Simulation summary

DFT-PBEsol predicts that a RhCo8(100) slab (#139) (thickness t = 14.9 Å) has a surface energy σ of 2.80 J m-2.
HSE03 predicts that a Sb atom occupying a Nb lattice site (Sb_Nb) in Nb3Rh (#223) (1/24 substitution) has an average DOS within approximately ±0.4 eV of the Fermi level of 0.638 states/eV per atom.
DFT-HSE06 gives Sn substituting for Cu in stannite Cu2CdGeSe4 (I-42m) (1 in 8) (remark: doubtful: it includes the strain energy of another functional's geometry) an energy of substitution of 2.36 eV.
DFT (LDA) gives the (11-20) surface of BaIr (R-3m) (8.7 Å film) a magnetic moment per atom of 0.00 Bohr magnetons per atom.
DFT-PBEsol predicts that Ba5SrS6 (#12) has a V/N of 30.9 Å³/atom.
DFT-r2SCAN gives a (010) film of CdGeN2 (about 14 Å thick (on the ordered crystal's own axes), with Zn for the outermost Cd) an E_vac − E_CBM of 4.95 eV.
PET-OMat-S+D3(BJ) (machine-learned potential) gives Cd2P3I (C2/c) a V/N of 23.4 Å³/atom. Measurements on Cd2P3I (Cc) find a volume of 23.74 Å³/atom (diffraction).
DFT-HSE06 gives neutral antisite Mg on the Ir sublattice (Mg_Ir) in SrMg8Ir4 (#139) (52-atom simulation cell) an average DOS within approximately ±0.4 eV of the Fermi level of 0.399 states/eV per atom.
WC predicts that AgF3 (#62) has an average DOS within approximately ±0.4 eV of the Fermi level of 0.320 states/eV per atom.
DFT (LDA) gives a Co atom occupying an Ir lattice site (Co_Ir) in Mg4IrZn (#140) (1/8 substitution) (remark: doubtful: it includes the strain energy of another functional's geometry) an energy of substitution of 1.42 eV.
DFT (LDA) gives the (100) surface of In6GaBi2 (C2/m) (9.2 Å film) a workfunction of 4.19 eV.
DFT-HSE06 gives a thin film exposing the (110) face of PtHg (ca. 8 Å thick, outermost mercury exchanged for silver) an average DOS within approximately ±0.2 eV of the Fermi level of 0.368 states/eV per atom.
optB88-vdW predicts that Sb substituting for W in WAl5 (P6322) (1 in 8) (remark: doubtful: it includes the strain energy of another functional's geometry) has an energy of substitution of 3.93 eV.
DFT-r2SCAN gives an AuAg3(001) slab (#63) (thickness t = 7.1 Å) (remark: doubtful: the k-mesh, or the interpolation on it, may be too coarse) an average DOS within approximately ±0.2 eV of the Fermi level of 0.509 states/eV per atom.
DFT-PBEsol predicts that Ag3SnSb (#11) has an average DOS within approximately ±0.4 eV of the Fermi level of 0.376 states/eV per atom.
DFT-r2SCAN predicts that GaAlS3 (R3c) has a directionally averaged hole effective mass (harmonic mean) of 0.634 mₑ and a maximum zone-centre phonon frequency ω_max of the modelled cell of 394.2 1/cm.
WC predicts that Fe4Rh5Zn (#123) has a magnetic moment per atom of 1.72 Bohr magnetons per atom.
r²SCAN+D3(BJ) gives AsO2 (#62) a formation energy from the elements of -1.29 eV per atom. Experiment gives AsO2 (phase not stated) a formation enthalpy of -1.3821 eV/atom (298 K).
DFT-r2SCAN predicts that the neutral C vacancy (V_C) (site 2 of 2) in TaNbC2 (#160) (28-atom simulation cell) has an average DOS within approximately ±0.4 eV of the Fermi level of 0.251 states/eV per atom.
DFT-HSE06 predicts that a B atom occupying an Al lattice site (B_Al) in GaAlSb2 (#122) (1/10 substitution) has a calculated largest eigenvalue gap in the neighborhood of the Fermi level of 1.344 eV and a calculated E_gap (HOMO-LUMO) of 1.344 eV.
r²SCAN+D3(BJ) predicts that a Mg2PdGa3(10-10) slab (#194) (thickness t = 4.5 Å) (remark: doubtful: it includes the strain energy of another functional's geometry) has a surface energy σ of 1.07 J m-2.
DFT-HSE06 gives an IrRh4Al5(110) slab (#123) (thickness t = 8.4 Å) a calculated VBM–CBM gap of 0.00 eV.
DFT-PBEsol predicts that the neutral Cr vacancy (V_Cr) in CrRu3 (#44) (36-atom simulation cell) has an average DOS within approximately ±0.4 eV of the Fermi level of 0.963 states/eV per atom.
HISS+SOC gives RaSnF6 (R-3) a calculated lowest direct bandgap of 8.679 eV.
PBE0 predicts that Cd2SiGeP2As2 (#1) (remark: doubtful: it includes the strain energy of another functional's geometry) has an energy relative to the composition-weighted average of CdSiPAs and CdGePAs in their Cc forms of -0.315 meV per atom.
DFT-r2SCAN predicts that Ag2Al2STe3 (C2) has a directionally averaged hole effective mass (harmonic mean) of 0.351 mₑ, a Voigt–Reuss–Hill shear modulus of 18.10 GPa, a VRH-averaged elastic modulus E of 48.50 GPa, a polycrystalline Poisson's ratio ν (Hill average) of 0.340, a longitudinal sound velocity v_l (polycrystalline) of 3.834 km/s and a v_t (polycrystal) of 1.889 km/s.
DFT-PBEsol predicts that a MgLaPdAg(11-20) slab (#160) (thickness t = 4.6 Å) has a workfunction of 3.17 eV.
DFT-HSE06 gives a thin film exposing the (0001) face of Ti4In3 (film thickness ca. 12 Å, {0001} surface in the underlying hexagonal setting, Zn substitution at the outermost In positions) an average DOS within approximately ±0.2 eV of the Fermi level of 0.522 states/eV per atom.
HISS gives the (11-20) surface of CdZn3Se3Te (P3m1) (10.3 Å film) an E_vac − E_CBM of 3.52 eV.
DFT-r2SCAN gives a TiNiSi-type TiPtGe(001) slab (thickness t = 3.7 Å) a surface energy σ of 1.80 J m-2.
DFT-HSE06 gives a PdNiIn2(110) slab (#225) (thickness t = 9.0 Å) an average DOS within approximately ±0.2 eV of the Fermi level of 0.351 states/eV per atom.
DFT-PBEsol gives the neutral Sb vacancy (V_Sb) (site 1 of 3) in Ba2PdCu3Sb4 (#115) (30-atom simulation cell) an average DOS within approximately ±0.4 eV of the Fermi level of 0.395 states/eV per atom.